Computed values

gurimite (barium orthovanadate) (uniaxial strain ε = +1% along [11̄00]) was studied in LAK, where its calculated smallest direct gap equals 4.365 eV. Experiment gives unstrained Ba3V2O8 (rhombohedral, R-3m) an optical gap of 4.0 eV (fundamental absorption boundary, optical absorption).
Within hybrid DFT (HSE06), HgCN2 in P21/c (-0.5% biaxial strain in the (001) plane) is found to have a calculated smallest direct gap of 3.255 eV and a median energy of the optical transitions of 7.774 eV.
Within DD-r²SCANH, NaTaF6 in Fm-3m (+1% biaxial strain in the (111) plane) is found to have a calculated smallest direct gap of 13.07 eV.
Pb₄Cu₄TeSSe₄ in P1̄ (-1.2% isotropic strain within the (100) plane) was studied in hybrid DFT (HSE06), where its calculated smallest direct gap equals 0.768 eV.
CdAs2 in I4122 (+1.6% biaxial strain in the (100) plane, other dimensions held) was studied in hybrid DFT (HSE06), where its calculated smallest direct gap equals 1.449 eV, its energy relative to the unstrained cell equals 3.635 meV/atom and its mean in-plane stress, positive in tension equals 1.523 GPa.
Within DFT (LDA), Zn₄SiGeO₈ in C2/m is found to have a calculated smallest direct gap of 1.839 eV.
Pb2InNbO6 in Fm-3m was studied in MS2, where its calculated smallest direct gap equals 2.584 eV.
Li₂InScSSe₃ in P1 (in the unit cell of Li₂InAlSSe₃) was studied in DFT (PBEsol), where its calculated smallest direct gap equals 2.599 eV.
SnGeO₂ in Pc (+1% isotropic strain within the (010) plane) was studied in rev-vdW-DF2, where its calculated smallest direct gap equals 2.055 eV.
Within B3PW91, CTe₂ (carbon ditelluride) in P4₂/mnm (external pressure of 2 GPa) is found to have a calculated smallest direct gap of 2.273 eV.
SrO in P63/mmc (+2% biaxial strain in the (11-20) plane) was studied in DD-r²SCANH, where its calculated smallest direct gap equals 5.483 eV and its median energy of the optical transitions equals 11.05 eV. In experiments on SrO (Fm-3m), the smallest direct gap is 5.79 eV (at X, at an unstated temperature, by optical measurements, on a single crystal).
C₁₂H₁₂N₂Te₂ in P1̄ was studied in rVV10, where its calculated smallest direct gap equals 1.121 eV.